antifluorite Mg2Pb, at 2 GPa by SevenNet-0 (machine-learned potential) → volume per atom 26.2 A^3/atom [experiment: Mg2Pb (Fm-3m) at ambient pressure: volume 26.38 Å³/atom (293 K, diffraction)]
AgBiO2 in P4mm, at 4.5 GPa by PBEsol → volume per atom 14.0 A^3/atom
CaTi2O4 in Cmcm, uniaxial strain ∥ [010]: +1.6% by GFN1-xTB (tight binding) → volume per atom 7.6 A^3/atom [experiment: unstrained CaTi2O4 (Cmcm): volume 10.87 Å³/atom (diffraction)]
In4SbBi3 in Pmma, Pmma ordering, 50% unlike pairs by PBE+D3(BJ) → volume per atom 29.4 A^3/atom
In3Ga2Sb5 in R3m, -3% biaxial strain in the (0001) plane by LDA → volume per atom 30.1 A^3/atom
face-centered cubic Ru by EAM (force field) → volume per atom 14.3 A^3/atom [experiment: Ru (P63/mmc): volume 13.55 Å³/atom (diffraction)]
MnCoPtNi5 in Immm by PET-OMat-S (machine-learned potential) → volume per atom 11.8 A^3/atom
HgMg3S2Se2 in P3m1 by LDA → volume per atom 24.9 A^3/atom
La2MnFeSi2 in P-4m2 by PBEsol → volume per atom 19.4 A^3/atom
CuO in P4_2/mmc by vdW-DF-cx → volume per atom 10.9 A^3/atom [experiment: CuO (C2/c): volume 10.13 Å³/atom (diffraction)]
LaAgO3 in Pm-3m by PBE → volume per atom 13.8 A^3/atom
cubic sodium tungsten bronze (NaWO3) by optB86b-vdW → volume per atom 11.9 A^3/atom [experiment: volume 11.41 Å³/atom (diffraction)]
YbC6 in P6_3/mmc, (0001) biaxial strain, ε = -1.5% by r2SCAN → volume per atom 10.0 A^3/atom
TlPI4 in Cmmm by PBEsol → volume per atom 38.5 A^3/atom
HfNi2Si2 in I4/mmm, (001) biaxial strain, ε = -1.6% by PBE → volume per atom 13.4 A^3/atom
ZrTi3O8 in C222, -3% uniaxial strain along [001] by GFN1-xTB (tight binding) → volume per atom 10.8 A^3/atom